Simulation summary

AlAs₄Ga₂In₃P₂ (space group P1); HSE06; calculated band-gap energy: 1.41 eV
BRu (space group P6̄m2), +3.6% biaxial strain in the (11-20) plane; HSE06; calculated band-gap energy: 0.00 eV
CsH₂RbS₂ (space group Pm), +1.5% biaxial strain in the (100) plane; HISS; calculated band-gap energy: 4.66 eV
C₂Nb₄SSeTe₂ (space group Cm), +1.5% biaxial strain in the (100) plane; optPBE-vdW; calculated band-gap energy: 0.00 eV
AlBAs2 (space group R3m); LDA; calculated band-gap energy: 0.36 eV
F₆KRh (space group R3̄); r2SCAN; calculated band-gap energy: 0.19 eV
O₄Sn₃Zn (space group Amm2), -3% biaxial strain in the (001) plane; r2SCAN+D3(BJ); calculated band-gap energy: 0.68 eV
CoGeSn (space group F4̄3m); HISS; calculated band-gap energy: 0.00 eV
Ca2AuMg (space group P4/mmm); WC; calculated band-gap energy: 0.00 eV
rock-salt TlBr (space group Fm-3m); AM05; calculated band-gap energy: 2.20 eV [experimental value: TlBr (CsCl type, Pm-3m): band gap = 2.68 eV (indirect)]
Ba₃MgO₄ (space group Pm3̄m); HSE06; calculated band-gap energy: 1.69 eV
HfMgO₃ (space group R3̄); HSE06; calculated band-gap energy: 6.29 eV
Ba2CaB2Se4S2 (space group P-1); HSE06; calculated band-gap energy: 2.69 eV
C₄KNaPt₂Rb₂ (space group Cm); HSE06; calculated band-gap energy: 1.51 eV
GaO (space group I4/mmm); M05-2X; calculated band-gap energy: 5.97 eV
As₂HfNiSr (space group I4̄m2); HISS; calculated band-gap energy: 0.76 eV
Pd3TeSe5 (space group P3m1), on the lattice of Pt3TeSe5; HSE06+D3(BJ); calculated band-gap energy: 0.00 eV
LaNbO₈Si₂ (space group I4̄); HSE06; calculated band-gap energy: 3.89 eV
Ge₂HfO₈Zr (space group I4̄m2); HSE06; calculated band-gap energy: 6.29 eV
scheelite-type HfSiO4 (space group I41/a); HSE06; calculated band-gap energy: 6.73 eV [experimental value: HfSiO4 (amorphous): band gap = 6.0 eV]
CsYHgSe3 (space group Cmcm); PBEsol; calculated band-gap energy: 1.38 eV [experimental value: band gap = 2.54 eV (single crystal, (001) face, single-crystal optical absorption)]
Ga2N (space group I41/amd); HSE06; calculated band-gap energy: 0.00 eV
AgPd₃ (space group Pm3̄m); MN12-SX; calculated band-gap energy: 0.00 eV
CSi (space group P6̄m2), at 2 GPa; HSE06; calculated band-gap energy: 2.36 eV [experimental value: CSi (phase not stated) at ambient pressure: band gap = 3.0 eV (298 K)]